crystal & space group & case & measured & theory & remark & result \\
\hline
KScTi2O6 & Pmm2, No. 25 & - & - & HSE06 & - & calculated bandgap energy 4.62 eV \\
MgAl2O4 & Imma, No. 74 & - & MgAl2O4 (Fd-3m): volume 9.45 Å³/atom (diffraction) & SevenNet-0 (machine-learned potential) & - & volume 9.6 A^3/atom \\
SnGeSe2 & Pmc21, No. 26 & under uniaxial strain of +1% in the [100] direction & - & rev-vdW-DF2 & - & unit cell dimension a 4.071 Å; b-axis length 4.411 Å; lattice parameter c 11.30 Å; ρ 5.716 g cm⁻³; avg. NN distance rNN 2.641 Å; shortest Sn–neighbor distance in the first coordination shell 2.813 Å \\
orthorhombic MgSiN2 & Pna21 & +1% uniaxial strain along [100] & - & PBEsol & - & volume 10.7 A^3/atom \\
MnTe & Cmc21 & - & - & HSEsol & - & net magnetic moment μ 0.00 μB/atom \\
MoSSe & Cm, No. 8 & +1% (100) biaxial strain & - & PBE+D3(BJ) & - & volume 18.8 A^3/atom \\
SrAg2ZrSn2 & R3m, No. 160 & +1.6% equibiaxial strain in (0001), other strain components zero & - & MACE-MPA-0 (machine-learned potential) & - & E_strained − E_unstrained 5.557 meV atom⁻¹; direction-averaged in-plane stress σip (positive for tension) 2.049 GPa \\
Ge4InBi3Te10 & Pm, No. 6 & - & - & WC & doubtful: it includes the strain energy of another functional's geometry & enthalpy of formation -0.10 eV per atom \\
RhCo & P-6m2 & - & - & PBE & - & volume 12.8 A^3/atom \\
MoCoAl10 & R-3, No. 148 & uniaxial [1-100] strain of -1.5%, laterally clamped & - & PBE & - & density of states N(E) averaged over approximately EF ± 0.4 eV 0.451 states/eV per atom \\
Al4PAs2Sb & Pmm2, No. 25 & at the lattice parameters of Ga4PAs2Sb & - & MACE-MPA-0 (machine-learned potential) & - & lowest ω_opt(Γ) (< 0 if imaginary) 71.16 cm-1 \\
Sc3SnGe & Pm-3m, No. 221 & - & - & r2SCAN & - & density of states N(E) averaged over approximately EF ± 0.2 eV 0.549 states/eV per atom \\
LuNbO2Se2 & P-4m2, No. 115 & - & - & MACE-MPA-0 (machine-learned potential) & - & enthalpy of formation -1.50 eV per atom \\
Mg4Fe6O13 & Fmm2, No. 42 & - & - & PBE+U & - & largest atomic spin magnetic moment 4.200 Bohr magnetons \\
Si3C2Ge & Pmm2, No. 25 & +1.6% (010) biaxial strain & - & PBE+D3(BJ) & doubtful & density of states N(E) averaged over approximately EF ± 0.4 eV 0.141 states/eV per atom \\
TiTaRuAl & P4mm & on the lattice of TiTaRuCo & - & LDA & - & density of states N(E) averaged over approximately EF ± 0.2 eV 1.018 states/eV per atom; Fermi-surface average of vF 1.898 10⁵ m/s \\
Ga3InBi4 & Cm & - & - & PBE & doubtful & density of states N(E) averaged over approximately EF ± 0.2 eV 0.084 states/eV per atom \\
ScInGa2O6 & P-3m1, No. 164 & - & - & PBE & - & effective mass of electrons 0.29 m_0 \\
FeMoPBi & P3m1, No. 156 & [0001]–[1-100] shear strain: +3.38% & - & PBEsol & - & avg. NN distance rNN 2.391 Å; shortest Mo–neighbor distance in the first coordination shell 2.424 Å; first-shell Mo bond distance (max.) 2.972 Å \\
Ga3AlN4 & P3m1, No. 156 & -0.5% (0001) biaxial strain & Ga3AlN4 (alloy, P63mc): band gap 3.95 eV (film, 106 nm, 300 K, spectroscopic ellipsometry) & GW (G0W0@PBEsol) & - & calculated bandgap energy 3.84 eV \\
FeAu2F8 & P21/c, No. 14 & - & - & PBE+U & - & enthalpy of formation -1.75 eV per atom \\
MoTaC2 & P-3m1, No. 164 & - & - & LAK & - & enthalpy of formation -0.06 eV per atom \\
HfNi5 & F-43m, No. 216 & pressure: 10 GPa & HfNi5 (fcc, F-43m) at ambient pressure: a = 6.69 Å & PBE & - & unit cell dimension a 6.573 Å; ρ 11.04 g cm⁻³; avg. NN distance rNN 2.446 Å; mean first-shell distance at the Ni site 2.496 Å \\
WMo2CrN4 & P-3m1, No. 164 & - & - & LDA & - & volume 9.3 A^3/atom \\